NbWSnS6 (Cm), 2D sheet, 2-layer-thick film by optB86b-vdW => density of electronic states g(E) within roughly 0.2 eV on either side of the Fermi level 0.389 states/eV per atom
YTaO4 (I4_1md) by SevenNet-0 (machine-learned potential) => volume per atom 13.6 Å3/atom [experimental value: YTaO4 (P2/c): volume 12.21 Å³/atom (diffraction)]
VMoPt4Si6 (Pm), neutral interstitial nitrogen (N_i), 24 atoms per supercell by DFT-PBEsol => density of electronic states g(E) within roughly 0.4 eV on either side of the Fermi level 0.255 states/eV per atom, spin polarisation of the electronic states near the Fermi level 1.10 %, cell spin magnetic moment 0.139 μ_B, highest spin magnetic moment among all atomic sites 0.084 μ_B
Sn4Ge4Se5Te3 (Pm), sheet, 1 layer by rev-vdW-DF2 => E_f -0.21 eV per atom
U2N2Te (I4/mmm) by BLYP => density of electronic states g(E) within roughly 0.2 eV on either side of the Fermi level 1.250 states/eV per atom, spin polarisation of the electronic states near the Fermi level 98.69 %, highest spin magnetic moment among all atomic sites 1.925 μ_B
CsKS (Pnma) by SCAN => lowest photon energy hν with α ≥ 10 μm⁻¹ 3.901 eV, optical reflectivity at a wavelength of 589 nm 11.55 %, real refractive index (589 nm) 2.030, extinction coefficient at 589 nm 0.000, real refractive index (193 nm) 1.542, extinction coefficient at 193 nm 1.114
NiCu2Sn4 (C2/m) by PET-OMat-S (machine-learned potential) (remark: without LO-TO splitting) => maximum zone-center phonon frequency (no LO-TO splitting) 219 cm^-1
HgSnSe (11-20) surface (P3m1), film 8.3 angstroms in thickness by DFT-r2SCAN => ionization potential (IP) 4.92 eV
Sr3P2 (P-3m1), neutral strontium vacancy (V_Sr) (12-fold site), supercell size: 30 atoms, chemical potential limit: P-rich by DFT-PBEsol => E_form 0.94 eV
Pt2CuAl (1 0 0) surface (I4/mmm), film 4.0 angstroms in thickness by SOGGA => surface energy per unit area 2.27 J/m²
Ga2AlBAs4 (0 1 0) surface (Cm), film 5.7 angstroms in thickness by DFT-HSE06 => calculated lowest direct bandgap 0.680 eV
WMoGe2 (P-6m2) by PET-OMAD-S (machine-learned potential) => modulus of rigidity (Hill average) 103.0 GPa, polycrystalline Young's modulus (Hill) 263.1 GPa, single-crystal elastic constant C11 260.3 GPa, single-crystal elastic constant C12 118.0 GPa, single-crystal elastic constant C13 180.4 GPa, single-crystal elastic constant C33 361.3 GPa
HfPtS2Se2 (P3m1), neutral antisite sulfur on the selenium sublattice (S_Se) (next to 3 Hf), 24 atoms per supercell by HSE06+D3(BJ) => calculated largest eigenvalue gap in the neighborhood of the Fermi level 0.980 eV, calculated E_gap (HOMO-LUMO) 0.980 eV
Nb2VAu2 (I4/mmm), molybdenum incorporated on the vanadium sublattice (Mo_V), 1 in every 5 substituted by DFT-HSE06 => density of electronic states g(E) within roughly 0.4 eV on either side of the Fermi level 0.506 states/eV per atom
Ca3MgIn4 (P4/mmm) by HSEsol => density of electronic states g(E) within roughly 0.2 eV on either side of the Fermi level 0.308 states/eV per atom
FeIn3 (P4_2/mnm) by rSCAN (remark: doubtful: it includes the strain energy of another functional's geometry) => E_f 0.14 eV per atom